Compound; Symmetry; System; experiment; Theory; Calculated electronic band gap [eV]
PbO; P4/nmm, No. 129; constrained to the SnO lattice; unstrained PbO (tetragonal alpha-PbO, P4/nmm): band gap = 1.9 eV (optical measurement); hybrid DFT (HSE06); 0.78
HgSnSeTe; Pm, No. 6; -; -; hybrid DFT (HSE06); 0.00